crystal, symmetry, case, theory, remark, result, experimental value
TaW₅, Cmmm, -2.4% uniaxial deformation along [001], DFT-r2SCAN, -, volume 16 Å3/atom, -
Al₂In₂PAsSb₂, Cm, "-1.5% strain along [100], no Poisson relaxation", DFT-HSE06, -, lowest zone-centre optic mode frequency (negative when imaginary) 39.38 1/cm, -
CdSe, I4/m, -, CAM-B3LYP, -, calculated minimum direct band gap 3.992 eV, "CdSe (hexagonal, P63mc): band gap 1.74 eV"
HfTaGa, Fmmm, -, DFT-HSE06, -, ΔHf -0.4 eV per atom, -
HfTiN₂S, I4mm, (001) plane strained biaxially by -1%, DFT (LDA), without LO-TO splitting, maximum zone-center phonon frequency (no LO-TO splitting) 702 1/cm, -
Mg₂LuAs₂, P3̄m1, -, SOGGA, -, DOS within ~0.2 eV of EF 0.337 states/eV per atom, -
C15 LaMg2, Fd-3m, -, optPBE-vdW, without LO-TO splitting, maximum zone-center phonon frequency (no LO-TO splitting) 288 1/cm, -
TiPdAu, I4mm, -, PET-OMAD-S (machine-learned potential), -, shear modulus (VRH average) 49.34 GPa; isotropic Young's modulus in the Voigt–Reuss–Hill (VRH) scheme 135.0 GPa; elastic constant C11 195.2 GPa; elastic constant C12 179.8 GPa; elastic constant C13 126.4 GPa; elastic constant C33 286.0 GPa, -
MgAlGaO₄, Imma, -, PET-OMAD-S (machine-learned potential), -, average lattice thermal conductivity at 300 K 35.46 W/m·K; isotropic average of the lattice thermal conductivity tensor at 300 K in the absence of isotopic disorder 36.27 W/m·K, -
ordered Mg₀.₈Zn₀.₂Se, R3m, under 6 GPa pressure, DFT-r2SCAN, -, cell parameter a 4.030 Å; cell parameter along the c axis 49.58 Å; crystal density 3.983 g cm⁻³; average nearest-neighbor distance 2.459 Å; minimum distance from Mg to its nearest neighbors 2.476 Å; distance from Mg to its farthest first-shell neighbor 2.496 Å, -
CrMoIr₈, P4/m, -, BEEF-vdW, -, magnetization M 0.2 μ_B/atom, -
platinum manganese, Pmma, -, r2SCAN-L, not the ground state, DOS within ~0.2 eV of EF 0.352 states/eV per atom; spin polarisation of the electronic states near the Fermi level -22.61 %; highest spin moment of any atom 4.016 μ_B, "MnPt (P4/mmm): ordered moment 4.3 μB (powder, for Mn, 295 K, neutron diffraction)"
La₂Br₄ICl, Amm2, applied [010]–[100] shear of +1.2%, DFT-PBEsol, -, calculated minimum direct band gap 2.380 eV, -
Nb₆MoW₂Pt₃, Immm, -, DFT-PBEsol, -, crystal density 13.52 g cm⁻³; average nearest-neighbor distance 2.742 Å; cell parameter a 4.529 Å; cell length b 6.394 Å; cell parameter along the c axis 13.63 Å, -
Sn5S2SeTe2, C2/m, -, PET-OMat-S (machine-learned potential), -, lowest zone-centre optic mode frequency (negative when imaginary) -53.19 1/cm, -
MoBr₆, P3̄1m, under 1.5 GPa pressure, HSE06+D3(BJ), -, volume 26 Å3/atom, -
AcCuOTe, P4/nmm, -, HISS, without LO-TO splitting, maximum zone-center phonon frequency (no LO-TO splitting) 421 1/cm, -
Cd₂Ge₂AsP₂Sb, C2, using the Cd₂Sn₂AsP₂Sb cell parameters, PET-OMat-S (machine-learned potential), -, lowest zone-centre optic mode frequency (negative when imaginary) 50.90 1/cm, -
Zr₂TiPd₃Zn₆, Imm2, -, AM05, doubtful: it includes the strain energy of another functional's geometry, ΔE_mix vs. F4̄3m TiPdZn₂ and F4̄3m ZrPdZn₂ -0.419 meV per atom, -
Sc2GaAl3P6, P31m, -, DFT-r2SCAN, -, ⟨ε∞⟩ 8.129; static refractive index n(0) averaged over directions 2.851, -
Ba₂CdTeO₆, R3̄, -, SevenNet-0+D3(BJ) (machine-learned potential), -, ΔHf -2.1 eV per atom, -
LiIn₂BiS₂, I4̄m2, -, DFT-PBEsol, -, elastic constant C33 29.69 GPa; elastic constant C44 17.11 GPa; ν_VRH 0.341; longitudinal acoustic velocity (polycrystalline average) 3.094 km/s; polycrystalline transverse sound velocity 1.520 km/s; Debye temperature (elastic) 170.2 K, -
Ba₂TlTaO₆, Fm3̄m, "+1.6% strain along [001], no Poisson relaxation", DFT-r2SCAN, -, lowest zone-centre optic mode frequency (negative when imaginary) -90.69 1/cm, -
BaSrCu₂S₂F₂, P4mm, applied [110]–[001] shear of +2.4%, DFT-PBEsol, -, static dielectric constant κ 13, -
Hg2Zn3S4Se, R3m, -, DFT-PBEsol, doubtful, average lattice thermal conductivity at 300 K 1.546 W/m·K; phonon thermal conductivity along the c-axis at 300 K 0.550 W/m·K; isotropic average of the lattice thermal conductivity tensor at 300 K in the absence of isotopic disorder 1.577 W/m·K, -
ordered Si₀.₆₂₅Ge₀.₃₇₅, P1, -, DFT-r2SCAN, -, ΔHf 0.2 eV per atom, -
TaPt₅, P2/m, -, HSE12s, -, volume 15 Å3/atom, -
PdAgC2, R-3m, -, DFT-PBEsol, -, DOS within ~0.2 eV of EF 0.470 states/eV per atom; average band velocity magnitude at EF 3.786 10⁵ m/s; shear modulus (VRH average) 31.61 GPa; isotropic Young's modulus in the Voigt–Reuss–Hill (VRH) scheme 89.24 GPa; elastic constant C11 182.4 GPa; elastic constant C12 134.6 GPa, -
Ta₂NbMoC₃, R3m, -, DFT-PBEsol, -, volume 12 Å3/atom, -
Al₃GaN₂As₂, Cmm2, -, DFT (LDA), -, DOS within ~0.2 eV of EF 0.168 states/eV per atom, -
cubic perovskite barium metasilicate, -, -, RPA@r2SCAN, -, ΔHf -2.8 eV per atom, BaSiO3 (P212121): formation enthalpy -388.7 kcal/mol (298 K)
YScIn₂N₄, P2/m, (001) plane strained biaxially by +2.4%, DFT-r2SCAN, -, calculated minimum direct band gap 2.160 eV, -